First-principles data

Formula  Space group  System  expt.  Functional  Remark  Result
CuSbTe  Cm  -  -  DFT (r2SCAN)  -  formation energy from the elements 0.0 eV atom⁻¹
tetragonal Cu₃Te₄  P4̄2m  -  -  r2SCAN+rVV10  -  volume per atom 25 Å³/atom
monoclinic Cs₂Ca₂BiSb  P2₁/m  -  -  r2SCAN+rVV10  -  compression modulus 23 GPa
orthorhombic GaAl₃N₄  Cmcm  -  Al0.75Ga0.25N (alloy, wurtzite, P63mc): band gap 5.25 eV (film, 300 K, deep-UV photoluminescence)  DD-RSH-CAM with spin-orbit coupling  -  theoretical Eg 5.5 eV
orthorhombic RbKTa₂Te₂O₁₂  C222₁  -  -  hybrid DFT (HSE06)  -  volume per atom 15 Å³/atom
monoclinic Mg₉HgAl₄Se₁₆  C2  -  -  DFT (r2SCAN)  -  magnetization M 0.0 μ_B/atom
orthorhombic cobalt diselenide  Pnnm  -  -  r2SCAN+rVV10  -  compression modulus 105 GPa
trigonal NaCuTa₂N₄  P3̄m1  -  -  r2SCANh  -  theoretical Eg 1.8 eV
pyrochlore lanthanum dititanate  -  -  -  DFT (r2SCAN)  -  modulus of rigidity 94 GPa; E 243 GPa
trigonal CsPt₃IrTe₂S₆  P3̄m1  -  -  hybrid DFT (HSE06)  -  theoretical Eg 1.6 eV
TiAs  P63/mmc  -  -  DFT (r2SCAN)  -  compression modulus 127 GPa
ZrW2O8  P-1  (001) surface  -  band alignment in G0W0 (on r2SCAN's bands)  -  G₀W₀ ionisation potential (IP) 9.99 eV; E_vac − E_CBM (G0W0, most stable face) 6.76 eV
cubic GeTe₃O₈  Ia3̄  carriers: electrons  -  HSE06 with spin-orbit coupling where it matters, at 300 K  -  m*_DOS,e (HSE06) 1.06 m₀
NiO2  Pnnm  -  -  hybrid DFT (HSE06)  -  theoretical Eg^dir 0.61 eV
monoclinic La₁₅TcO₁₆Se₄S₈(023) slab  Pm  -  -  DFT (r2SCAN)  may be polar  surface energy 0.7 J m⁻²
monoclinic Sr₅LaV₂O₇N₃  P2₁  -  -  hybrid DFT (HSE06)  -  theoretical Eg^dir 3.33 eV
monoclinic Co₂SiP₅  C2/m  -  -  DFT (r2SCAN)  -  modulus of rigidity 99 GPa; E 243 GPa
tetragonal LiAgF₄  I4/mcm  -  -  r2SCAN+rVV10  -  formation energy from the elements -1.9 eV atom⁻¹
NbW2Se2S3Cl  R3m  -  -  r2SCAN+rVV10  -  formation energy from the elements -1.0 eV atom⁻¹
spinel GaV₂O₄  Fd3̄m  -  -  DFT (PBEsol)  -  modulus of rigidity 61 GPa; E 166 GPa
Ni2In3  P-3m1  -  -  DFT (r2SCAN)  -  magnetization M 0.0 μ_B/atom
In4SnSe2S6  R3m  -  -  hybrid DFT (HSE06)  -  theoretical Eg^dir 0.88 eV
Pd3Au2Hg2Cd4  I4/mmm  -  -  DFT (r2SCAN)  -  formation energy from the elements -0.3 eV atom⁻¹
YNi6Ga4  P-6m2  -  -  DFT (r2SCAN)  -  volume per atom 14 Å³/atom
Rb2PdGeO4  P-1  -  -  DFT (r2SCAN)  -  volume per atom 17 Å³/atom
tetragonal Fe₄Co(112) slab  I4/mmm  -  -  DFT (r2SCAN)  -  surface energy 2.8 J m⁻²
CrPSe3  C2/m  -  -  DFT (r2SCAN)  -  mass per unit volume 4.42 g/cc; formation energy ΔEcp relative to the most competing phases 71 meV per atom; atomization energy per atom 3.30 eV atom⁻¹; electronic density of states at the Fermi level N(EF) 0.21 per eV per atom
orthorhombic CaNb₂Se₄(010) slab  Pbcm  -  -  DFT (r2SCAN)  -  ionization potential 1.4 eV
triclinic LuSc₂₂MoSe₂₄S₂₄  P1  -  -  DFT (r2SCAN)  -  theoretical Eg 1.1 eV
trigonal Ta₂VC₃  P3̄m1  -  -  DFT (r2SCAN)  -  formation energy from the elements -0.6 eV atom⁻¹
rhombohedral ZnPt₃O₇  R3̄  -  -  DFT (r2SCAN)  -  volume per atom 12 Å³/atom
triclinic Mo₂O₅F₂  P1  -  -  r2SCAN+U+rVV10  -  mass per unit volume 4.09 g/cc; formation energy ΔEcp relative to the most competing phases 53 meV per atom